Calculated properties

| compound | space group | system | functional | result | experimental value |
|---|---|---|---|---|---|
| Ga4BAs5 | No. 119 | uniaxially strained by -2% along [100] | HSE06 | calculated minimum direct band gap 1.073 eV; strain-induced change in total energy 3.763 meV atom⁻¹; uniaxial stress (tension positive) -2.922 GPa | - |
| ZnSbP | No. 24 | cell parameters taken from ZnAsP | HSE06 | calculated minimum direct band gap 1.257 eV | - |
| Zr3C2 | No. 164 | under biaxial strain of +1.5% in the (11-20) plane | LDA | volume 15.3 Å³/atom | - |
| SnP3 | No. 25 | - | PBEsol | ΔHf 0.05 eV atom⁻¹ | - |
| SrHOCl | No. 186 | - | SCAN+rVV10 | calculated bandgap 5.61 eV | - |
| BaCaS2 | No. 166 | under biaxial strain of -0.8% in the (0001) plane | HSE06 | calculated bandgap 3.06 eV | - |
| wurtzite MgTe | - | pressure: 1 GPa | PET-MAD-S 1.6+D3(BJ) (machine-learned potential) | volume 32.3 Å³/atom | MgTe (P63mc) at ambient pressure: volume = 32.42 Å³/atom (diffraction) |
| HfTa3CN3 | Pm-3m | - | HSE06 | electronic density of states near the Fermi level (within about 0.2 eV) 0.318 states/eV per atom | - |
| Rb2SeBr4 | No. 139 | - | r2SCAN | electron band mass 0.70 m_0 | - |
| BeZn3Te4 | No. 115 | under biaxial strain of +1.2% in the (100) plane | HSE06 | calculated bandgap 2.46 eV | - |
| Cu2NiAl3 | P4/mmm | - | optB88-vdW | electronic density of states near the Fermi level (within about 0.2 eV) 0.237 states/eV per atom | - |
| CO2 | No. 62 | - | rVV10 | calculated minimum direct band gap 6.356 eV | - |
| TaHfInC | No. 164 | - | r2SCAN | volume 16.5 Å³/atom | - |
| Ta2SiC | R-3m | - | r2SCAN+D3(BJ) | ΔHf -0.41 eV atom⁻¹ | - |
| MgB2SeS3 | No. 8 | - | PET-OMat-S+D3(BJ) (machine-learned potential) | minimum optical phonon frequency ω_min at the Γ point (imaginary modes negative) 57.11 1/cm | - |
| FeBi2 | No. 140 | - | PBEsol | length of lattice vector a 6.892 angstrom; lattice constant c 5.605 angstrom; ρ_calc 11.82 g/cc; mean nearest-neighbour distance 2.889 angstrom | - |
| Ag3Sb | No. 59 | - | HSE12 | minimum optical phonon frequency ω_min at the Γ point (imaginary modes negative) 49.91 1/cm | - |
| CrZnAl2 | No. 119 | - | HISS | calculated bandgap 0.00 eV | - |
| MgZn4S4Se | Imm2 | - | PET-OMat-S (machine-learned potential) | minimum optical phonon frequency ω_min at the Γ point (imaginary modes negative) 55.96 1/cm; lattice thermal conductivity at 300 K, averaged over x, y and z 10.99 W/m·K; average lattice thermal conductivity of the isotopically pure crystal at 300 K 11.34 W/m·K | - |
| chalcopyrite BeSiN2 | - | - | PBEsol | εs 8.6 | - |
| La2FeZnO6 | No. 148 | pressure: 10 GPa | PBEsol | length of lattice vector a 5.411 angstrom; lattice constant c 12.85 angstrom; ρ_calc 7.571 g/cc; mean nearest-neighbour distance 1.971 angstrom; minimum first-shell distance around La 2.393 angstrom; longest La–neighbour distance in the first coordination sphere 2.693 angstrom | - |
| Mg3BeN2O | No. 123 | - | TPSS | volume 10.4 Å³/atom | - |
| HfTi3Zn2 | P-3m1 | - | PBEsol | C13 68.24 GPa; C33 191.9 GPa; C44 54.03 GPa; highest spin magnetic moment among all atomic sites 0.405 μB; VRH Poisson's ratio 0.321; longitudinal wave speed cL in a polycrystal 4.857 km/s | - |
| TaMo6 | R-3m | +1% biaxial strain in the (0001) plane | r2SCAN | strain perpendicular to the (0001) plane -0.942 % | - |